Benchmark for C6H18Cl4P2Re (P21/c)

Volume. In the lab it is 11.84 Å³/atom (213 K, diffraction). Calculations give 11.39 Å³/atom with r2SCAN+rVV10.